DFT results

Crystal, Symmetry, Case, Functional, Result, measured
tetragonal Rb₂KZrOF₅, I4mm, -, r²SCAN+D3(BJ)-ATM, lowest optical-branch frequency at the BZ center (negative for an imaginary mode) -73.72 1/cm; mean electronic dielectric constant ε∞ 2.176; zero-frequency electronic refractive index (directional average) 1.475; linear birefringence (e-ray index minus o-ray index) 0.047, -
tetragonal VNbMo₆, P4/mmm, -, DFT-PBEsol, lowest optical-branch frequency at the BZ center (negative for an imaginary mode) 152.7 1/cm; phonon-limited basal-plane resistivity at 300 K 5.795 μΩ·cm; c-axis electron-phonon resistivity at 300 K 5.815 μΩ·cm; dimensionless electron–phonon coupling λel-ph 0.305; electron mean free path λ (300 K) 14.10 nm, -
CaHN, I4mm, on the lattice of SrHN, r²SCAN+D3(BJ), lowest optical-branch frequency at the BZ center (negative for an imaginary mode) 71.00 1/cm; mean electronic dielectric constant ε∞ 4.218; zero-frequency electronic refractive index (directional average) 2.054; linear birefringence (e-ray index minus o-ray index) -0.117, -
TiNbNi2Zn2, P-3m1, -2% uniaxial strain along [1-100], DFT (r2SCAN), lowest optical-branch frequency at the BZ center (negative for an imaginary mode) 103.3 1/cm, -
rhombohedral diniobium nitride (Nb₂N), R3̄m, at 8 gigapascals, hybrid DFT (HSE06), lowest optical-branch frequency at the BZ center (negative for an imaginary mode) 159.2 1/cm, -
tetragonal LaCo₂SiAs, I4mm, -, PET-OMat-S (machine-learned potential), lowest optical-branch frequency at the BZ center (negative for an imaginary mode) 130.7 1/cm, -
hexagonal Sr₂PdCuAs₂, P6̄m2, -, PET-MAD-S 1.6 (machine-learned potential), lowest optical-branch frequency at the BZ center (negative for an imaginary mode) 69.10 1/cm, -
Mo3Al5, Cmmm, -, DFT-PBEsol, lowest optical-branch frequency at the BZ center (negative for an imaginary mode) 114.3 1/cm; dimensionless electron–phonon coupling λel-ph 0.566; electron mean free path λ (300 K) 3.144 nm, -
SrYSi4, I-4m2, on the lattice of SrYAl4, DFT-PBEsol, lowest optical-branch frequency at the BZ center (negative for an imaginary mode) 79.71 1/cm, -
8H-ZnS, P63mc, -, DFT-PBEsol, "lowest optical-branch frequency at the BZ center (negative for an imaginary mode) 33.23 1/cm; κl,avg (300 K) 29.86 W m-1 K-1; κL perpendicular to c at 300 K 31.29 W m-1 K-1; lattice thermal conductivity κL along c at 300 K 27.01 W m-1 K-1; mean phonon thermal conductivity κph at 300 K, excluding phonon-isotope scattering 33.21 W m-1 K-1", "ZnS (F-43m): thermal conductivity = 27 W/(m K) (300 K); ZnS (cubic, F-43m): thermal conductivity = 27 W/(m K) (single crystal, undoped); ZnS (wurtzite, P63mc): thermal conductivity = 27 W/(m K) (in the basal plane)"
monoclinic Ba₃SrAu₂O₄Cl₂, Cm, -, SevenNet-l3i5 (machine-learned potential), lowest optical-branch frequency at the BZ center (negative for an imaginary mode) 36.72 1/cm, -
rhombohedral Al₄BNP₄, R3m, -, PET-OMAD-S (machine-learned potential), lowest optical-branch frequency at the BZ center (negative for an imaginary mode) 69.25 1/cm, -
tetragonal CaTiN₂, P4/nmm, -, DFT (r2SCAN), lowest optical-branch frequency at the BZ center (negative for an imaginary mode) 129.1 1/cm, -
monoclinic Zn₂Sb₂O₇, C2/m, -, hybrid DFT (HSE06), lowest optical-branch frequency at the BZ center (negative for an imaginary mode) 67.86 1/cm, -
tetragonal TaPO₅, P4/nmm, at 10 gigapascals, DFT-PBEsol, lowest optical-branch frequency at the BZ center (negative for an imaginary mode) -111.4 1/cm; mean electronic dielectric constant ε∞ 4.164; zero-frequency electronic refractive index (directional average) 2.041; linear birefringence (e-ray index minus o-ray index) 0.105, -
CsCl-type ruthenium aluminide, -, "(110) plane strained biaxially by +1.5%, remaining dimensions unchanged", DFT (r2SCAN), lowest optical-branch frequency at the BZ center (negative for an imaginary mode) 294.6 1/cm, -